First-principles data

Experimentally, CdSe (P63mc) has a volume of 28.05 Å³/atom (diffraction). When rock-salt cadmium(II) selenide is calculated with r2SCAN+rVV10, the volume per atom is 23 Å³ per atom.
When orthorhombic ClIOPb2 in Cmme, No. 67 is calculated with r2SCAN+rVV10, the volume per atom is 27 Å³ per atom.
We ran r2SCAN+U on orthorhombic FeMnO4 in Cmmm, No. 65 and found that its volume per atom is 10 Å³ per atom.
When trigonal Co2N4ScTa in P-3m1, No. 164 is calculated with r2SCAN+rVV10, the volume per atom is 11 Å³ per atom.
When orthorhombic Cl5O2PaTh in Cmcm, No. 63 (no spin) is calculated with r2SCAN, the volume per atom is 28 Å³ per atom.
When triclinic Al3O6V in P-1, No. 2 is calculated with r2SCAN+U, the volume per atom is 9 Å³ per atom.
When monoclinic NbO7Tb2Tm in Cm, No. 8 is calculated with PBE, the volume per atom is 14 Å³ per atom.
When cubic Fe2ReV in F-43m, No. 216 is calculated with r2SCAN, the volume per atom is 13 Å³ per atom.
When Na6Pt3H10 in I4/mmm is calculated with r2SCAN, the volume per atom is 14 Å³ per atom.
When triclinic NbO10P2Re in P-1, No. 2 is calculated with r2SCAN, the volume per atom is 12 Å³ per atom.
We ran PBE on Si(CN2)2 in Pn-3m and found that its volume per atom is 21 Å³ per atom.
When Al3SbSe4 in P21/m is calculated with r2SCAN+rVV10, the volume per atom is 27 Å³ per atom.